Task: estimate the MVS result for CoFe2Zn (P4mm).
Answer: net magnetic moment 1.78 μB/atom

Q: What does PBEsol give for FeNbF6 (Fm-3m) (at 6 GPa)?
A: The net magnetic moment is 0.38 μB/atom.

Task: estimate the r²SCAN+rVV10 result for S2Se4V2W (P3m1).
Answer: net magnetic moment 0.22 μB/atom

Task: estimate the r2SCAN result for CoNi2RhRu2 (Cm).
Answer: net magnetic moment 0.79 μB/atom

Task: estimate the BEEF-vdW result for Se7Sr3V2 (I4/mmm).
Answer: net magnetic moment 0.18 μB/atom

Q: What does HSE06 give for trirutile-type MnO6Sb2 (remark: not the ground state)?
A: The net magnetic moment is 0.56 μB/atom.
When MnO6Sb2 (trigonal chiral layered, P321) is measured, the saturation moment per atom is 0.5444 μB (powder, in a saturating field, 2.4 K, pulsed-field magnetisation).

Q: What does PBEsol+SOC give for Y2FeC (Immm)?
A: The net magnetic moment is 0.20 μB/atom.

Q: What does TM give for AuCsS3U (Cmcm)?
A: The net magnetic moment is 0.33 μB/atom.

Q: What does PBEsol+SOC give for Co4PtW (F-43m)?
A: The net magnetic moment is 0.42 μB/atom.

Task: estimate the PBEsol result for half-Heusler BiNdNi.
Answer: net magnetic moment 1.01 μB/atom

Q: What does HISS give for MnAu2 (I4/mmm)?
A: The net magnetic moment is 1.48 μB/atom.
As measured, MnAu2 (I4/mmm) has a saturation moment per atom of 1.13 μB (tetragonal, in a saturating field, field-induced ferromagnetic state, fields up to 300 kOe, pulsed-field magnetization).

Task: estimate the HLE17 result for Au2Ge2Np (I4/mmm) (remark: not the ground state; doubtful: the cells may be in different spin or electronic states, so their differences needn't come from the stated change).
Answer: net magnetic moment 0.94 μB/atom